Al1 As5 Ga3 In2 Sb1 in No. 8 by PBE+D3 -> calculated highest occupied to lowest unoccupied eigenvalue gap 0.000 eV
Sr2TiNbO6 in Fm-3m by SevenNet-0 (machine-learned potential) -> bulk modulus 161 GPa
wurtzite gallium phosphide by LDA (VWN) -> calculated VBM–CBM gap 1.12 eV; vs lab value: GaP (P63mc): band gap = 2.19 eV (nanostructure, film, 10 K, photoluminescence excitation)
lonsdaleite germanium (101̄0), 6.9 Å film, hydrogen-capped by PBEsol -> calculated VBM–CBM gap 0.88 eV
antifluorite sodium selenide by MACE-MPA-0 (machine-learned potential) -> atomic volume 26.7 Å³ per atom; vs lab value: volume = 26.31 Å³/atom (diffraction)
In2Si2O7 in C2/m, (110) surface, 5.2 Å film by HSE06@PBE -> ionization potential 8.66 eV
spinel hafnium(IV) nitride by PBE -> E_f -1.57 eV atom⁻¹
Ge1 O4 Sn1 in No. 65, neutral antisite Ge on the Sn sublattice (Ge_Sn), 24-atom cell by HSE06@PBE -> calculated largest E_g near the Fermi energy 2.490 eV, calculated highest occupied to lowest unoccupied eigenvalue gap 2.490 eV